Q: What does PBE give for alpha-Ti [P6₃/mmc]?
A: The length of lattice vector a is 2.938 Å, the cell length c is 4.653 Å, the density is 4.569 g/cm³, the nearest-neighbor distance averaged over all atoms is 2.879 Å, the minimum first-shell coordination distance d_min of Ti is 2.879 Å and the maximum first-shell bond length around titanium is 2.938 Å.
In the lab, Ti (P63/mmc) shows a = 2.951, c = 4.685 Å (hexagonal) and a density of 4.51 g/cm³ (α, hexagonal close-packed, 298 K).

Task: estimate the PET-OMat-S (machine-learned potential) result for hexagonal YPdAl (remark: doubtful: it relaxed to a cell whose proportions differ from the given one's by over 8%).
Answer: E_f -0.88 eV/atom

Task: estimate the PET-MAD-S 1.6 (machine-learned potential) result for CdHgS2 [P4/mmm] (on the lattice of MgHgS2) (remark: without LO-TO splitting).
Answer: ω_max(Γ) 284 cm⁻¹

Q: What does rev-vdW-DF2 give for InBN₂ [Pmmn]?
A: The density is 5.621 g/cm³, the nearest-neighbor distance averaged over all atoms is 1.621 Å, the length of lattice vector a is 2.860 Å, the b lattice parameter is 5.655 Å, the cell length c is 5.612 Å and the first-shell ⟨d⟩ at the In site is 2.053 Å.

Task: estimate the PBE result for MgZnSSe [P3m1].
Answer: E_f -1.01 eV/atom

Task: estimate the r2SCAN result for Cs2AgV3F12 [R-3m].
Answer: net magnetic moment μ 0.33 μ_B/atom

Task: estimate the MACE-MPA-0 (machine-learned potential) result for WMoRu₆ [P6̄m2].
Answer: lowest q = 0 optical phonon frequency ν_opt (minus sign if imaginary) 99.16 cm⁻¹

Q: What does PBE+D3(BJ) give for Al5P3Sb2 [R3m]?
A: The harmonic average of the effective mass of holes over crystal directions is 0.247 m_e.

Task: estimate the r2SCAN result for Mg₂ZnO₃ [P3̄m1] (+2% biaxial strain in the (0001) plane).
Answer: lowest q = 0 optical phonon frequency ν_opt (minus sign if imaginary) 119.7 cm⁻¹, ⟨ε∞⟩ 3.252, n_avg (long-wavelength limit, mean over directions) 1.803 and optical birefringence (extraordinary minus ordinary) -0.007

Task: estimate the PBEsol result for In₃AlN₄ [P3m1] (remark: doubtful: the gap is so narrow that the bands may be inverted).
Answer: harmonic average of the effective mass of holes over crystal directions 0.119 m_e

Q: What does r2SCAN give for InGaTe₂ [I222]?
A: The theoretical smallest valence-to-conduction band gap at the same k-point is 0.305 eV.

Q: What does PBEsol give for CsCl-type NiAl?
A: The volume is 11.8 Å³/atom.
In experiments on it, the volume is 11.96 Å³/atom (diffraction).

Task: estimate the PBEsol result for Fe₂OF₃ [Pmn2₁] (remark: not the ground state).
Answer: largest single-site spin moment (m_max) 3.862 μB

Task: estimate the r2SCAN result for W₂CuAl₅ [P4/mmm] (+0.8% uniaxial strain along [100]).
Answer: DOS near EF (about ±0.2 eV) 0.093 states/eV per atom, energy relative to the unstrained structure 0.472 meV per atom and uniaxial stress (tension positive) 1.491 GPa

Q: What does PBEsol give for perovskite-type YRh₃B (+1.5% biaxial strain in the (110) plane)?
A: The DOS near EF (about ±0.2 eV) is 0.697 states/eV per atom, the energy relative to the unstrained structure is 6.662 meV per atom and the mean in-plane normal stress in the tension-positive convention is 4.932 GPa.

Q: What does PBEsol give for ZrO2 [P42/nmc] (-1.5% biaxial strain in the (001) plane, other dimensions held)?
A: The total (electronic + ionic) dielectric constant is 36.0.
Experimentally, unstrained ZrO2 (tetragonal, P42/nmc) has a static permittivity of 26 (ceramic, 298 K, at 100 kHz).

Task: estimate the PBE+D3 result for wurtzite GaAs [P63mc].
Answer: volume 23.8 Å³/atom
When GaAs (F-43m) is measured, the volume is 22.59 Å³/atom (diffraction).

Q: What does PET-OMat-S (machine-learned potential) give for GaAl₂As₃ [Imm2]?
A: The incompressibility is 64 GPa.

Q: What does PBE+D3(BJ) give for CuInCl₄ [P2/m] (at 8 GPa)?
A: The theoretical smallest valence-to-conduction band gap at the same k-point is 0.836 eV.

Q: What does PBEsol give for NbReP [Pnma]?
A: The DOS near EF (about ±0.4 eV) is 0.719 states/eV per atom.

Q: What does MACE-MPA-0+D3(BJ) (machine-learned potential) give for SnSiO₄ [F4̄3m]?
A: The Hill-averaged shear modulus GH is 24.68 GPa, the E_Hill is 68.57 GPa, the stiffness matrix element C11 is 118.5 GPa, the stiffness matrix element C12 is 95.20 GPa, the stiffness matrix element C44 is 40.61 GPa and the ν (Hill average) is 0.389.

Q: What does PBEsol give for cubic CaTiO3 [Pm-3m]?
A: The E_f is -3.16 eV/atom.
As measured, CaTiO3 (Pnma) has a formation enthalpy of -3.4422 eV/atom (298 K).

Q: What does GLLB-SC give for Ge₂SSe [P2₁/m]?
A: The average electron effective mass is 0.27 m_e.

Task: estimate the PBE result for Ga₃AlAs₄ [Amm2] (at 6 GPa).
Answer: length of lattice vector a 3.973 Å, b lattice parameter 7.938 Å, cell length c 11.21 Å, density 5.036 g/cm³, nearest-neighbor distance averaged over all atoms 2.426 Å and minimum first-shell coordination distance d_min of Al 2.420 Å